Task: estimate the PBE0@PBE result for MgZn₃O₄ in No. 8 (+1.5% biaxial strain in the (001) plane).
Answer: calculated smallest direct gap 3.635 eV
Measurements on Mg0.25Zn0.75O (alloy, wurtzite, P63mc) find a band gap of 3.8 eV (film, 300 K, optical absorption).

Q: What does DFT (PBE) give for SiSe2 in P6222?
A: The calculated smallest direct gap is 0.794 eV.

Task: estimate the HSE06@PBE result for cubic calcium hafnate (at 12 GPa).
Answer: calculated smallest direct gap 5.939 eV

Q: What does B3PW91 give for Ge₇Si in No. 156?
A: The calculated smallest direct gap is 0.965 eV.

Task: estimate the hybrid DFT (HSE06) result for α-tungsten trioxide in No. 130.
Answer: calculated smallest direct gap 2.166 eV
Experiment gives WO3 (P21/c) a smallest direct gap of 3.5 eV (direct optical gap, photoelectrochemical).

Task: estimate the GW (G0W0 from LDA) result for tetragonal hafnium oxide (+1.5% biaxial strain in the (001) plane, other dimensions held).
Answer: calculated smallest direct gap 6.376 eV
When unstrained HfO2 (monoclinic, P21/c) is measured, the smallest direct gap is 5.61 eV (powder, 300 K, diffuse reflectance).

Q: What does HSE06@PBE give for zirconium disulfide in No. 137?
A: The calculated smallest direct gap is 1.980 eV.

Task: estimate the HSE06+D3(BJ) result for Al6P2NAs3 in P31m (on the lattice of Ga6P2NAs3).
Answer: calculated smallest direct gap 1.355 eV